DFT results

In experiments on PW (Pnma), the volume is 14.39 Å³/atom (diffraction). According to rev-vdW-DF2, orthorhombic PW has a volume per atom of 14.6 Å^3/atom. According to transition-state theory with Eckart tunneling on ωB97M-V//ωB97X-D3(BJ), the gas-phase abstraction reaction of MoOCl4 with CH3 to give MoOCl3 and CH3Cl (remark: not checked against measurements; overstated, as the saddle lies below the reactants) has a log10 per-collision reaction probability (HPL, 100 °C) of -2.4, a log10 per-collision reaction probability (HPL, 200 °C) of -2.4, a log10 per-collision reaction probability (HPL, 300 °C) of -2.4 and a log10 per-collision reaction probability (HPL, 400 °C) of -2.4. At the PBEsol ΔSCF on r2SCAN+rVV10 geometries level, a Si atom (in H4NSi3; bonded to 2 H and N, and to Ru of the surface) of reacted trisilylamine (split into H4NSi3 (on O and Ru) and 5 × H (on Ru)) on Ru(0001) with one hcp-bound O atom per four top-layer Ru atoms (2×2 periodicity) (adsorption density 0.99 nm⁻²) (remark: its lab check passed, but had no case like this; other products may be lower) shows a Si 2p3/2 binding energy (referenced to the Fermi level, calibrated to one measured line) of 99.70 eV. At the B2GP-PLYP-D3(BJ)//ωB97X-D3(BJ) level, gaseous MoOS⁻ (quartet, anion of: oxosulfidomolybdenum) (remark: the doublet is spin-contaminated, so the true gap may differ much) shows an electronic energy of the S = 1/2 state relative to the S = 3/2 state of 0.45 eV. According to transition-state theory on RPBE//r2SCAN+rVV10, the etch step (*Si)2(*SiH)SnF + HF(g) → (*Si)2SnF2 + *SiH2 (HF breaking the Sn-Si dimer bond; Sn in place of the reacting Si atom) on Si(100)-(2×1), with one H on each dimer atom (1.18 nm² cell) (remark: r2SCAN+rVV10 missed its lab check on barriers) has a log base 10 of the number of barrier crossings per second per open site from the gas at 25 °C and 1 Torr of -13.6, a log base 10 of the number of barrier crossings per second per open site from the gas at 250 °C and 1 Torr of -6.4, a log base 10 of the number of barrier crossings per second per open site from the gas at 600 °C and 1 Torr of -2.5, a log10 of the forward rate constant (s⁻¹) at 25 °C, starting from the adsorbed reactant of -7.1 and a log10 of the forward rate constant (s⁻¹) at 250 °C, starting from the adsorbed reactant of 1.6. At the r2SCAN level, an O atom (bonded to 3 Ga and 1 Zn; 3.47 Å from the defect) at an O vacancy (charge +2; the missing O was bonded to 1 In and 2 Ga; nearest metals In at 2.1 Å, Ga at 2.3 Å, Ga at 2.5 Å, Ga at 2.6 Å and Ga at 3.5 Å) in amorphous In-Ga-Zn-O (In:Ga:Zn = 2:3:1) (remark: not checked against measurements; a learned potential made the glass; without the cell's charged background, about 0.2 eV higher per unit of positive charge; with the core hole its sign may differ) shows an initial-state contribution to the O 1s binding energy shift from the average over O atoms in the defect-free film of -0.05 eV and an initial-state O 1s core-level binding energy shift relative to the same atom in the defect-free structure of -0.44 eV. At the PBE0-D3(BJ)/SMD//B3LYP-D4 level, water attack on a Si(OH)3-CH2CH2SiH3 cluster representing SiC or SiCO with Si–C bond rupture in aqueous medium (3 additional explicit water molecules, pure water, direct pathway without an adduct) (remark: this method missed its lab check; the change with temperature is unreliable) shows a log10 k (Eyring, per bond, k in s⁻¹, 80 °C, pure water) of -17.8 and a log10 k (Eyring, per bond, k in s⁻¹, 160 °C, pure water) of -13.9. At the r2SCAN with semicore states level, a Zn atom (bonded to 4 O at 1.97 to 2.04 Å) in amorphous In-Ga-Zn-O (In:Ga:Zn = 1:1:2) (pristine, quenched model 4) (remark: such values missed their lab check; a learned potential made the glass) shows a ⁶⁷Zn quadrupole coupling constant (C_Q) of 29.3 MHz. At the r2SCAN+rVV10 level, wurtzite Al0.75Sc0.25N alloyed with La at 8.33% of the cation sites ((0001) layer biaxially strained by +2%, one Al32Sc12La4N48 quasirandom cell, no configurational averaging) (remark: the same calculation in HSE06 missed its lab check) shows a computed VBM–CBM gap (counting any defect levels) of 2.82 eV. At the PBEsol level, the band of the bend of CH bonded to two C and Hf (mixed with the C-C stretch of CH bonded to two C and Hf; the highest in wavenumber of 8 such; one mode per cell) at the reacting site after the step O-H* + Hf(MeCp)2Me(OMe) → O-Hf(MeCp)2(OMe)* + CH4 on hydroxylated alpha-Al2O3 (0001) carrying 15.3 × 10¹⁴ bridging OH/cm² (1.4 nm² supercell) (remark: not checked against measurements; the product may have lower forms; rough, from few k-points) shows a per-cell infrared absorption intensity summed over x and y in the surface plane of 2.6 km/mol. According to CCSD(T)//ωB97X-D3(BJ), non-resonant production of the Ta⁺/F⁻ ion pair by electron impact on gaseous TaF (remark: not checked against measurements; spin-contaminated; an atom's spin-orbit lowering may be too small) has a thermodynamic threshold (T = 0 K) of 10.29 eV. At the HSE06 on r2SCAN+rVV10 geometries level, a 5-layer stack of H-MoTe2 in AbA BcB AbA BcB AbA stacking (registry given bottom first, anions in caps) (remark: not checked against measurements) shows an average electrostatic potential at the atoms of layer 2 relative to those of layer 1 (layers numbered from the bottom) of -41.0 mV, an average electrostatic potential at the atoms of layer 3 relative to those of layer 2 (layers numbered from the bottom) of 48.9 mV, an average electrostatic potential at the atoms of layer 4 relative to those of layer 3 (layers numbered from the bottom) of -48.9 mV and an average electrostatic potential at the atoms of layer 5 relative to those of layer 4 (layers numbered from the bottom) of 41.0 mV.